{"formula": "As2O5", "sg": "Fdd2", "case": "-1.2% biaxial strain parallel to (100)", "experiment": "unstrained As2O5 (phase not stated): density = 4.32 g/cm³ (amorphous powder)", "xc": "DFT (PBEsol)", "lattice parameter a [Å]": 8.698, "cell length b [Å]": 17.53, "c-axis lattice parameter [Å]": 5.598, "mass per unit volume [g/cc]": 3.576, "mean nearest-neighbour distance [Å]": 1.682, "minimum first-shell distance around As [Å]": 1.624}
{"formula": "IrPtSi2", "sg": "P21/m", "case": "+0.75% biaxial strain in the (001) plane", "xc": "DFT (PBE)", "lattice parameter a [Å]": 5.514, "cell length b [Å]": 3.606, "c-axis lattice parameter [Å]": 6.057, "mass per unit volume [g/cc]": 12.23, "mean nearest-neighbour distance [Å]": 2.426, "minimum first-shell distance around Ir [Å]": 2.412}
{"formula": "Li2InV", "sg": "P63/mmc", "case": "under 2 GPa pressure", "xc": "DFT (PBEsol)", "lattice parameter a [Å]": 4.619, "c-axis lattice parameter [Å]": 7.818, "mass per unit volume [g/cc]": 4.130, "mean nearest-neighbour distance [Å]": 2.613, "mean distance d_avg of the 3 nearest atoms from the V site [Å]": 2.667}
{"formula": "HfTi3VN5", "sg": "Cm", "xc": "r2SCAN meta-GGA", "lattice parameter a [Å]": 10.01, "cell length b [Å]": 3.037, "c-axis lattice parameter [Å]": 7.435, "mass per unit volume [g/cc]": 7.476, "mean nearest-neighbour distance [Å]": 2.073, "lattice parameter β (conventional cell) [°]": 119.5}
{"formula": "ordered Sn0.5Ge0.5O", "sg": "P4/nmm", "xc": "rev-vdW-DF2", "lattice parameter a [Å]": 3.730, "c-axis lattice parameter [Å]": 9.279, "mass per unit volume [g/cc]": 5.746, "mean nearest-neighbour distance [Å]": 2.143}
{"formula": "InAlO3", "sg": "R3c", "case": "+1.5% uniaxial deformation along [1-100]", "xc": "DFT (PBEsol)", "lattice parameter a [Å]": 5.201, "c-axis lattice parameter [Å]": 13.29, "mass per unit volume [g/cc]": 6.134, "mean nearest-neighbour distance [Å]": 1.936, "minimum first-shell distance around O [Å]": 1.886, "longest O–X distance (X = first-shell neighbor) [Å]": 2.306}
{"formula": "Cs2PdI6", "sg": "I4/mmm", "experiment": "a = 8.987, c = 9.24 Å (single crystal, single-crystal X-ray diffraction)", "xc": "r2SCAN meta-GGA", "lattice parameter a [Å]": 9.123, "c-axis lattice parameter [Å]": 9.218, "mass per unit volume [g/cc]": 4.908, "mean nearest-neighbour distance [Å]": 2.999}
{"formula": "ordered Ta0.5Nb0.5As0.5P0.5", "sg": "Imm2", "case": "+1% biaxial strain parallel to (100)", "xc": "DFT (PBE)", "lattice parameter a [Å]": 3.347, "cell length b [Å]": 3.467, "c-axis lattice parameter [Å]": 11.70, "mass per unit volume [g/cc]": 9.289, "mean nearest-neighbour distance [Å]": 2.569, "minimum first-shell distance around Ta [Å]": 2.578}
{"formula": "RuCo3Si4", "sg": "R3", "case": "-0.75% biaxial strain parallel to (0001)", "xc": "DFT (PBE)", "lattice parameter a [Å]": 6.334, "c-axis lattice parameter [Å]": 7.918, "mass per unit volume [g/cc]": 7.066, "mean nearest-neighbour distance [Å]": 2.322, "minimum first-shell distance around Ru [Å]": 2.381, "longest Ru–X distance (X = first-shell neighbor) [Å]": 2.804}
{"formula": "TaW3S4Se4", "sg": "P3m1", "xc": "PBE+D3(BJ)", "lattice parameter a [Å]": 3.252, "c-axis lattice parameter [Å]": 24.84, "mass per unit volume [g/cc]": 8.589, "mean nearest-neighbour distance [Å]": 2.476}
{"formula": "In2O3", "sg": "Pbcn", "experiment": "a = 7.929, b = 5.482, c = 5.59 Å (powder, on the paper's own axes); In2O3 (phase not stated): density = 7.179 g/cm³ (cubic)", "xc": "DFT (PBEsol)", "lattice parameter a [Å]": 7.971, "cell length b [Å]": 5.522, "c-axis lattice parameter [Å]": 5.609, "mass per unit volume [g/cc]": 7.470, "mean nearest-neighbour distance [Å]": 2.143}
{"formula": "Sc2In3AlN6", "sg": "Pmm2", "case": "under 2 GPa pressure", "xc": "DFT (PBEsol)", "lattice parameter a [Å]": 3.163, "cell length b [Å]": 4.527, "c-axis lattice parameter [Å]": 9.522, "mass per unit volume [g/cc]": 6.643, "mean nearest-neighbour distance [Å]": 2.193, "minimum first-shell distance around Sc [Å]": 2.148}
{"formula": "TiV3O8", "sg": "P2/m", "case": "-0.75% biaxial strain parallel to (001)", "xc": "DFT (PBEsol)", "lattice parameter a [Å]": 4.519, "cell length b [Å]": 2.822, "c-axis lattice parameter [Å]": 9.210, "mass per unit volume [g/cc]": 4.647, "mean nearest-neighbour distance [Å]": 1.899, "minimum first-shell distance around V [Å]": 1.879}
{"formula": "InCu3O2", "sg": "R-3m", "xc": "DFT (PBEsol)", "lattice parameter a [Å]": 5.733, "c-axis lattice parameter [Å]": 9.730, "mass per unit volume [g/cc]": 6.069, "mean nearest-neighbour distance [Å]": 1.936, "minimum first-shell distance around In [Å]": 2.458, "longest In–X distance (X = first-shell neighbor) [Å]": 2.458}
{"formula": "SnZnSSe", "sg": "P-6m2", "case": "under 4 GPa pressure", "xc": "rev-vdW-DF2", "lattice parameter a [Å]": 3.786, "c-axis lattice parameter [Å]": 16.06, "mass per unit volume [g/cc]": 4.918, "mean nearest-neighbour distance [Å]": 2.463}
{"formula": "Gd3Rh3Al8", "sg": "Immm", "xc": "PBE+U", "lattice parameter a [Å]": 4.301, "cell length b [Å]": 9.908, "c-axis lattice parameter [Å]": 12.44}